First-principles data

At the r2SCAN meta-GGA level, a neutral S vacancy (next to 4 Zn) in MgZn3S2Se2 (R3m) (32-atom cell) shows a theoretical max. energy gap near EF of 2.003 eV and a theoretical HOMO-LUMO gap of 2.003 eV.
At the r²SCAN+rVV10 level, a Se-for-O substitution (Se_O) (5-fold site) in YVO3 (yttrium vanadium oxide) (Pnma) (1-in-24 replacement) shows a total magnetization of the cell of 16 Bohr magnetons and a maximum local spin moment of 1.632 Bohr magnetons.
Experimentally, TiO2 (P42/mnm) has an ionisation energy of 7.57 eV (single crystal, (001) face, UPS work function plus XPS valence-band edge). At the r2SCAN meta-GGA level, the (001) facet of TiO2 (titanium oxide) (Pnma) (slab thickness = 18.1 Å) shows an ionization energy of 6.9 eV.
At the DFT (PBEsol) level, the (001) surface of SnGe (Pmma) (6.2 Å film, hydrogen-capped) shows a CBM depth below vacuum of 4.3 eV.
At the HSE06 hybrid DFT level, intermetallic Zr10ZnCdPb6 (P-31m) (remark: doubtful: it includes the strain energy of another functional's geometry) shows a mixing energy relative to Zr5CdPb3 and Zr5ZnPb3 in the P63/mcm structure of 3.584 meV per atom.
According to HSE06 hybrid DFT, Cu2PS6Sb (Cm) has a mean P–neighbor distance (4 nearest neighbors) of 2.057 Å and a mean Sb–neighbor distance (4 nearest neighbors) of 2.363 Å.
According to r2SCAN meta-GGA, Sn substituting for P (next to 1 Ga and 3 In) in In4GaP2As3 (P1) (1 in 6) has a cell length a of 4.214 Å, a b-axis lattice constant of 5.970 Å, a lattice parameter c of 11.23 Å, an average distance from the impurity site to the 4 nearest atoms of 2.703 Å and a lattice volume change on a per-atom basis of 2.295 %.
At the r²SCAN+SOC level, AsC2Hf4Te (P-6m2) shows a DOS within ~0.4 eV of EF of 0.294 states/eV per atom.